Simulation summary

inverse Heusler Fe₂CoGe by PET-OMat-S (machine-learned potential) → Hill shear modulus 84.33 GPa, Young's modulus (Voigt–Reuss–Hill average) 221.8 GPa, elastic modulus C11 264.2 GPa, elastic modulus C12 167.0 GPa, elastic modulus C44 121.9 GPa, Voigt-Reuss-Hill Poisson ratio ν_VRH 0.315
In2CoNiSb2 (space group R3m), +1% biaxial strain in the (10-10) plane by PET-OMat-S (machine-learned potential) → frequency of the lowest Γ-point optical mode (negative values denote imaginary frequencies) 73.52 1/cm
PbNb₂O₆ (space group No. 12) by PBEsol → frequency of the lowest Γ-point optical mode (negative values denote imaginary frequencies) 55.84 1/cm, mean high-frequency relative permittivity 5.266, isotropically averaged refractive index n(λ → ∞) 2.295 [measured: PbNb2O6 (phase not stated): refractive index = 2.4 (at 671 nm, least principal value)]
Cd7Se2Te5 (space group C2/m) by PBEsol → frequency of the lowest Γ-point optical mode (negative values denote imaginary frequencies) 35.14 1/cm
Sc₂C₃N₆ (space group No. 12) by r²SCAN → direction-averaged hole mass mh (harmonic mean) 1.208 m_e
CaRhZn (space group No. 74) by r2SCAN+SOC → volume 17.9 Å³ per atom
InBi (space group No. 129) by r2SCAN+rVV10 → volume 30.6 Å³ per atom [measured: volume = 29.88 Å³/atom (diffraction)]
GePtS2Se2 (space group Imm2) by PET-OMat-S (machine-learned potential) → volume 22.1 Å³ per atom
Ba₂GeS₄ (space group No. 40) by DD-r2SCANH → calculated bandgap energy 4.49 eV
Pd2CuSn4 (space group R-3m) by PBEsol (remark: without LO-TO splitting) → maximum zone-center phonon frequency (no LO-TO splitting) 223 1/cm
CaCdNH (space group No. 186) by PBEsol+D3(BJ)-ATM → elastic Debye temperature θD 408.7 K
TaMo3Se7Te (space group P3m1), at 4.5 GPa by r2SCAN+D3(BJ) → electronic DOS in a window of about ±0.4 eV centered on the Fermi energy 0.215 states/eV per atom
B8 BaO, [11̄00] axis strained uniaxially by +1.2% by HSE06 → calculated bandgap energy 3.79 eV [measured: unstrained BaO (cubic, Fm-3m): band gap = 3.8 eV (300 K)]
CuInSiSe₄ (space group No. 82) by PBEsol → frequency of the lowest Γ-point optical mode (negative values denote imaginary frequencies) 62.11 1/cm
K3Ag3As2 (space group R-3m) by r²SCAN → maximum zone-centre phonon frequency ω_max of the modelled cell 236.9 1/cm
Mg₅CdZn₂O₈ (space group No. 123) by GW (G0W0 from r2SCAN) → calculated bandgap energy 2.64 eV
beta-As2Te3 (space group R-3m), -0.8% biaxial strain in the (0001) plane by LDA (remark: without LO-TO splitting) → maximum zone-center phonon frequency (no LO-TO splitting) 202 1/cm [measured: unstrained As2Te3 (R-3m): highest zone-centre phonon = 198.3 cm⁻¹ (powder, 295 K, Raman scattering)]
MgHgZnCdTe₄ (space group No. 8), -3% biaxial strain parallel to (010), zero out-of-plane strain by r²SCAN → energy difference ΔE with respect to the unstrained lattice 18.63 meV per atom, ⟨σ∥⟩ (tension positive) -3.164 GPa
Si₃CGe₂ (space group No. 119), [110] axis strained uniaxially by -2.4% by PET-OMAD-S (machine-learned potential) → frequency of the lowest Γ-point optical mode (negative values denote imaginary frequencies) 90.32 1/cm
Al₂Si₂O₇ (space group No. 12) by r²SCAN → lattice constant a 6.010 Å, cell length b 7.964 Å, lattice constant c 4.630 Å, ρ 3.431 g/cm3, average nearest-neighbour interatomic distance 1.664 Å, interaxial angle β in the conventional cell 104.0 degrees [measured: Al2Si2O7 (metakaolinite): density = 2.6 g/cm³ (298 K)]
M-type LuTaO4 (space group C2/c), -0.8% biaxial strain in the (001) plane by PBEsol (remark: without LO-TO splitting) → maximum zone-center phonon frequency (no LO-TO splitting) 815 1/cm
In₂Al₃GaP₆ (space group No. 1) by PET-OMAD-S (machine-learned potential) → B0 76 GPa
HfGeO₄ (space group No. 65), at 20 GPa by r²SCAN → lattice constant a 6.325 Å, cell length b 6.444 Å, lattice constant c 2.990 Å, ρ 8.586 g/cm3, average nearest-neighbour interatomic distance 1.884 Å, minimum distance from Ge to its nearest neighbors 1.823 Å
Ti₃InAl₂ (space group No. 123) by r²SCAN → electronic DOS in a window of about ±0.2 eV centered on the Fermi energy 0.754 states/eV per atom, unscreened plasma energy averaged over polarisation directions 4.204 eV, in-plane Drude plasma frequency 4.887 eV, c-axis unscreened plasma energy 2.292 eV, orientation-averaged ρλ product 11.71 10⁻¹⁶ Ω m², ρ0λ within the basal plane 8.633 10⁻¹⁶ Ω m²
RbCd3ZnPAs2 (space group Pmm2) by HSE06 → calculated bandgap energy 0.83 eV
rutile PbO₂, [100] axis strained uniaxially by +1.5% by SOGGA (remark: doubtful: the cells may differ in a second way, such as a distortion that only some of them made, so their differences needn't come from the stated change) → energy difference ΔE with respect to the unstrained lattice 0.140 meV per atom, uniaxial stress (tension positive) 0.625 GPa
Ba2PtCu (space group R3m) by PBEsol → electronic DOS in a window of about ±0.2 eV centered on the Fermi energy 0.920 states/eV per atom, average vF 3.026 10⁵ m/s, Hill shear modulus 7.53 GPa, Young's modulus (Voigt–Reuss–Hill average) 20.08 GPa, elastic modulus C11 54.84 GPa, elastic modulus C12 25.70 GPa
MgHg₂Zn₃Te₆ (space group No. 156) by BLYP+U → volume 34.9 Å³ per atom
MoWO4Cl4 (space group Pm) by rVV10 → maximum zone-centre phonon frequency ω_max of the modelled cell 941.8 1/cm, mixing energy relative to WO₂Cl₂ and MoO₂Cl₂ in the Pmc21 structure 2.138 meV per atom
GeTe₂ (space group No. 140) by optB86b-vdW (remark: doubtful) → electronic DOS in a window of about ±0.4 eV centered on the Fermi energy 0.293 states/eV per atom
HfNiSi₂ (space group No. 129) by PBEsol → B0 150 GPa
MgO₄ (space group No. 10) by rVV10 → frequency of the lowest Γ-point optical mode (negative values denote imaginary frequencies) 22.80 1/cm